Relaxed structures from a DFT study of Gd on Ga's site in ZnInGaO4 (R3m); ordered model, neutral

They can include metastable forms, forms that only their symmetry keeps from distorting, and reference structures, such as a clean host or a free molecule. Many lattices were held, and may come from another functional.

A supercell with the defect (8 Ga, 1 Gd, 9 In, 36 O and 9 Zn atoms), relaxed in r2SCAN:
63
Lattice="-4.9757 -8.6182 0 -9.9514 0 0 3.3171 -3.8303 -8.603" pbc="T T T"
Zn 3.31 -3.834 -8.596
O -3.314 -7.658 -8.366
O -4.993 -10.544 -8.062
O -1.641 -10.533 -8.057
O -6.652 -7.671 -8.062
O 0.018 -7.665 -8.054
O -4.967 -4.772 -8.057
O -1.653 -4.769 -8.054
O -8.29 -10.532 -8.041
O 1.647 -4.795 -8.033
Ga -11.583 -10.586 -6.062
Ga -5.005 -10.584 -6.072
Ga -8.29 -10.534 -6.079
O -3.317 -9.8 -6.108
O -9.956 -9.576 -6.091
O -6.631 -9.576 -6.109
Ga -9.898 -7.66 -6.073
Ga -6.69 -7.664 -6.072
Gd -3.319 -7.664 -6.141
O -8.293 -6.696 -6.069
O -5.167 -6.595 -6.109
O -1.473 -6.598 -6.107
Ga -8.294 -4.791 -6.066
Ga -5.006 -4.741 -6.062
Ga -1.63 -4.744 -6.073
O -6.645 -3.839 -6.102
O -3.318 -3.837 -6.091
O 0.008 -3.837 -6.069
O -9.961 -7.67 -4.11
O -6.628 -7.683 -4.116
O -8.283 -4.784 -4.121
O -4.975 -4.783 -4.104
O -1.67 -4.793 -4.11
O -6.628 -1.92 -4.104
O -3.308 -1.911 -4.141
O -0.015 -1.901 -4.115
O -3.314 -7.661 -3.936
In -9.945 -9.574 -3.059
In -8.294 -6.712 -3.073
In -9.959 -3.83 -3.072
In -3.311 -3.828 -3.059
In -13.27 -9.586 -2.987
In -6.635 -9.578 -3.041
In -11.596 -6.697 -2.966
In -4.984 -6.702 -2.987
In -6.629 -3.829 -3.003
O -11.578 -8.636 -1.957
O -8.29 -8.619 -1.992
O -6.649 -5.771 -2.009
O -9.931 -5.736 -1.986
O -3.315 -5.711 -1.957
O -8.321 -2.875 -2.009
O -4.941 -2.854 -2.016
O -1.656 -2.872 -1.992
O -5.002 -8.635 -1.949
Zn -6.636 -5.806 -0.054
Zn -8.347 -2.843 -0.053
Zn -4.917 -2.838 -0.065
Zn -11.602 -8.616 -0.002
Zn -8.288 -8.62 -0.033
Zn -13.263 -5.739 -0.002
Zn -9.951 -5.745 -0.016
Zn -1.658 -2.868 -0.033

A supercell with the defect (24 Ga, 1 Gd, 25 In, 100 O and 25 Zn atoms), relaxed in r2SCAN:
175
Lattice="-8.2929 -4.7879 8.603 0 9.5758 8.603 -8.2929 4.7879 -8.603" pbc="T T T"
Ga -9.946 3.833 -6.076
Ga -6.64 3.833 -6.076
O -8.293 4.788 -6.112
Ga -8.293 6.696 -6.076
O -9.942 3.836 -4.126
O -6.645 3.836 -4.126
O -8.293 6.691 -4.126
In -9.954 1.914 -3.068
In -6.632 1.914 -3.068
In -11.613 4.786 -3.068
In -4.974 4.786 -3.068
In -9.952 7.663 -3.068
In -6.635 7.663 -3.068
In -13.268 1.916 -3.041
In -3.319 1.916 -3.041
In -8.293 4.788 -3.006
In -8.293 10.532 -3.041
O -8.293 2.839 -2.02
O -11.607 2.874 -1.995
O -4.979 2.874 -1.995
O -9.981 5.762 -2.02
O -6.606 5.762 -2.02
O -8.293 8.614 -1.995
Zn -8.293 2.805 -0.06
Zn -10.01 5.779 -0.06
Zn -6.576 5.779 -0.06
Zn -11.615 2.87 -0.026
Zn -4.971 2.87 -0.026
Zn -8.293 8.624 -0.026
O -8.293 4.788 0.245
O -9.975 1.899 0.543
O -6.611 1.899 0.543
O -11.636 4.775 0.543
O -4.951 4.775 0.543
O -9.954 7.689 0.543
O -6.633 7.689 0.543
O -13.273 1.912 0.554
O -3.313 1.912 0.554
O -8.293 10.538 0.554
Ga -11.627 -0.971 2.527
Ga -8.293 -0.964 2.534
Ga -4.96 -0.971 2.527
O -13.273 -0.002 2.512
O -9.97 -0.043 2.523
O -6.616 -0.043 2.523
O -3.314 -0.002 2.512
Ga -9.986 1.844 2.532
Ga -6.601 1.844 2.532
Ga -13.27 1.914 2.521
Ga -3.317 1.915 2.521
O -8.293 2.64 2.491
O -14.931 2.87 2.512
O -11.606 2.875 2.51
O -4.98 2.875 2.51
O -1.656 2.87 2.512
Ga -14.947 4.78 2.527
Ga -11.689 4.794 2.532
Gd -8.293 4.788 2.474
Ga -4.898 4.794 2.532
Ga -1.639 4.78 2.527
O -13.316 5.751 2.523
O -3.271 5.751 2.523
O -10.153 5.861 2.491
O -6.433 5.862 2.491
Ga -13.274 7.663 2.535
Ga -9.997 7.725 2.532
Ga -6.59 7.725 2.532
Ga -3.312 7.663 2.534
O -8.293 8.613 2.51
O -11.638 8.656 2.523
O -4.948 8.656 2.523
Ga -8.293 10.534 2.521
Ga -11.614 10.554 2.527
Ga -4.973 10.554 2.527
O -9.951 11.495 2.512
O -6.635 11.495 2.512
O -11.615 -0.965 4.481
O -8.293 -0.957 4.485
O -4.972 -0.965 4.481
O -13.261 1.919 4.467
O -9.957 1.916 4.499
O -6.63 1.916 4.499
O -3.326 1.92 4.467
O -14.936 4.787 4.481
O -11.612 4.783 4.499
O -4.974 4.783 4.499
O -1.65 4.787 4.481
O -13.268 7.66 4.485
O -9.949 7.664 4.499
O -6.638 7.664 4.499
O -3.318 7.66 4.485
O -11.615 10.541 4.481
O -8.293 10.524 4.467
O -4.972 10.541 4.481
O -8.293 4.788 4.684
In -8.293 -2.873 5.56
In -9.957 -0.003 5.555
In -6.63 -0.003 5.555
In -11.615 2.87 5.561
In -8.293 2.855 5.64
In -4.972 2.87 5.561
In -13.274 5.742 5.555
In -3.313 5.742 5.555
In -9.967 5.754 5.64
In -6.62 5.754 5.64
In -14.928 8.618 5.56
In -11.611 8.623 5.555
In -8.293 8.623 5.561
In -4.976 8.623 5.555
In -1.659 8.618 5.56
O -9.952 -1.917 6.618
O -6.635 -1.917 6.618
O -11.614 0.95 6.615
O -8.293 0.936 6.634
O -4.973 0.95 6.615
O -13.277 3.831 6.615
O -3.309 3.831 6.615
O -14.929 6.704 6.618
O -11.629 6.713 6.634
O -4.958 6.713 6.634
O -1.658 6.704 6.618
O -13.271 9.576 6.618
O -9.957 9.582 6.615
O -6.63 9.582 6.615
O -3.316 9.576 6.618
O -9.985 3.811 6.666
O -6.601 3.811 6.666
O -8.293 6.742 6.666
Zn -9.95 -1.918 8.59
Zn -6.637 -1.918 8.59
Zn -11.597 0.957 8.581
Zn -8.293 0.953 8.604
Zn -4.99 0.957 8.581
Zn -13.263 3.842 8.581
Zn -9.961 3.825 8.627
Zn -6.625 3.825 8.627
Zn -3.324 3.842 8.581
Zn -14.928 6.706 8.59
Zn -11.615 6.705 8.604
Zn -8.293 6.713 8.627
Zn -4.972 6.705 8.604
Zn -1.658 6.706 8.59
Zn -13.272 9.575 8.59
Zn -9.959 9.564 8.581
Zn -6.627 9.564 8.581
Zn -3.314 9.575 8.59
O -8.293 -2.872 9.156
O -9.947 -0.007 9.157
O -6.639 -0.007 9.157
O -11.624 2.864 9.172
O -8.293 2.868 9.168
O -4.962 2.864 9.172
O -9.956 5.748 9.168
O -6.63 5.748 9.168
O -13.273 5.753 9.157
O -3.314 5.753 9.157
O -14.927 8.618 9.156
O -11.619 8.618 9.157
O -8.293 8.634 9.172
O -4.968 8.618 9.157
O -1.66 8.618 9.156
O -8.293 0.96 11.114
Ga -8.293 2.873 11.138
O -9.949 3.832 11.114
O -6.637 3.832 11.114
Ga -9.952 5.745 11.138
Ga -6.635 5.745 11.138
O -11.608 6.702 11.114
O -8.293 6.7 11.114
O -4.978 6.702 11.114
O -8.293 2.873 13.087
O -9.951 5.745 13.087
O -6.635 5.745 13.087
O -8.293 4.788 15.224
Zn -8.293 4.788 17.198

A supercell with the defect (8 Ga, 1 Gd, 9 In, 36 O and 9 Zn atoms), relaxed in HSE06:
63
Lattice="-4.9688 -8.6062 0 -9.9376 0 0 3.3125 -3.825 -8.6122" pbc="T T T"
O -3.31 -7.648 -8.345
O -4.986 -10.528 -8.063
O -1.642 -10.52 -8.058
O -6.643 -7.658 -8.063
O 0.015 -7.653 -8.055
O -4.964 -4.767 -8.058
O -1.652 -4.765 -8.054
O -8.28 -10.517 -8.039
O 1.644 -4.787 -8.032
Ga -11.572 -10.57 -6.066
Ga -4.997 -10.568 -6.074
Ga -8.281 -10.519 -6.079
O -3.315 -9.779 -6.106
O -9.946 -9.561 -6.09
O -6.621 -9.561 -6.105
Ga -6.68 -7.65 -6.074
Gd -3.315 -7.653 -6.133
Ga -9.887 -7.647 -6.074
O -8.283 -6.689 -6.07
O -5.155 -6.589 -6.107
O -1.478 -6.591 -6.102
Ga -8.285 -4.784 -6.069
Ga -5.002 -4.738 -6.066
Ga -1.628 -4.739 -6.074
O -6.636 -3.832 -6.096
O -3.315 -3.834 -6.09
O 0.004 -3.83 -6.07
O -9.947 -7.659 -4.109
O -6.622 -7.67 -4.115
O -8.278 -4.779 -4.124
O -4.968 -4.778 -4.106
O -1.668 -4.785 -4.109
O -6.621 -1.914 -4.106
O -3.306 -1.909 -4.142
O -0.016 -1.9 -4.115
O -3.312 -7.65 -3.938
In -9.934 -9.56 -3.065
In -6.628 -9.565 -3.05
In -8.285 -6.703 -3.077
In -9.947 -3.824 -3.077
In -3.308 -3.823 -3.066
In -13.253 -9.573 -2.994
In -11.582 -6.687 -2.975
In -4.979 -6.692 -2.994
In -6.622 -3.824 -3.023
O -11.565 -8.622 -1.968
O -8.279 -8.608 -2.004
O -4.997 -8.623 -1.963
O -6.64 -5.758 -2.023
O -9.921 -5.728 -1.997
O -3.312 -5.704 -1.968
O -8.307 -2.872 -2.023
O -4.94 -2.852 -2.03
O -1.657 -2.866 -2.004
Zn -6.628 -5.793 -0.06
Zn -8.332 -2.842 -0.06
Zn -4.915 -2.836 -0.072
Zn -11.588 -8.604 -0.004
Zn -8.28 -8.607 -0.036
Zn -9.938 -5.736 -0.018
Zn -3.309 -5.731 -0.004
Zn -1.658 -2.865 -0.036
Zn -0.009 -0.004 0

A supercell with the defect (8 Ga, 1 Gd, 9 In, 36 O and 9 Zn atoms), relaxed in PBEsol:
63
Lattice="-4.9748 -8.6167 0 -9.9497 0 0 3.3166 -3.8296 -8.5971" pbc="T T T"
Zn 3.307 -3.833 -8.591
O -3.313 -7.656 -8.362
O -4.992 -10.541 -8.057
O -1.643 -10.531 -8.051
O -6.651 -7.667 -8.057
O -4.969 -4.772 -8.051
O -8.291 -10.53 -8.037
O 0.016 -7.663 -8.049
O -1.655 -4.769 -8.049
O 1.645 -4.793 -8.028
Ga -11.584 -10.584 -6.056
Ga -5.004 -10.581 -6.066
Ga -8.29 -10.531 -6.073
O -3.318 -9.793 -6.101
O -9.957 -9.574 -6.086
O -6.63 -9.574 -6.106
Ga -9.898 -7.658 -6.067
Ga -6.689 -7.661 -6.066
Gd -3.32 -7.664 -6.141
O -8.293 -6.695 -6.064
O -5.162 -6.596 -6.102
O -1.48 -6.599 -6.1
Ga -8.294 -4.789 -6.06
Ga -5.007 -4.741 -6.056
Ga -1.631 -4.744 -6.067
O -6.646 -3.839 -6.098
O -3.319 -3.837 -6.086
O 0.006 -3.836 -6.064
O -9.962 -7.668 -4.104
O -6.629 -7.681 -4.109
O -8.284 -4.783 -4.114
O -4.977 -4.782 -4.098
O -1.671 -4.794 -4.104
O -6.63 -1.92 -4.098
O -3.31 -1.911 -4.135
O -0.016 -1.901 -4.109
O -3.315 -7.659 -3.938
In -9.946 -9.572 -3.055
In -8.295 -6.711 -3.067
In -9.959 -3.829 -3.067
In -3.313 -3.827 -3.055
In -13.27 -9.583 -2.985
In -6.637 -9.576 -3.036
In -11.598 -6.696 -2.963
In -4.984 -6.701 -2.986
In -6.63 -3.828 -2.998
O -11.579 -8.634 -1.955
O -8.291 -8.617 -1.989
O -6.65 -5.77 -2.006
O -9.932 -5.734 -1.982
O -3.317 -5.711 -1.955
O -8.321 -2.874 -2.006
O -4.942 -2.853 -2.012
O -1.659 -2.871 -1.989
O -5.003 -8.633 -1.947
Zn -6.635 -5.802 -0.051
Zn -8.344 -2.843 -0.051
Zn -4.918 -2.838 -0.062
Zn -11.602 -8.614 -0.001
Zn -8.289 -8.617 -0.032
Zn -9.95 -5.743 -0.014
Zn -3.313 -5.738 -0.001
Zn -1.659 -2.867 -0.032
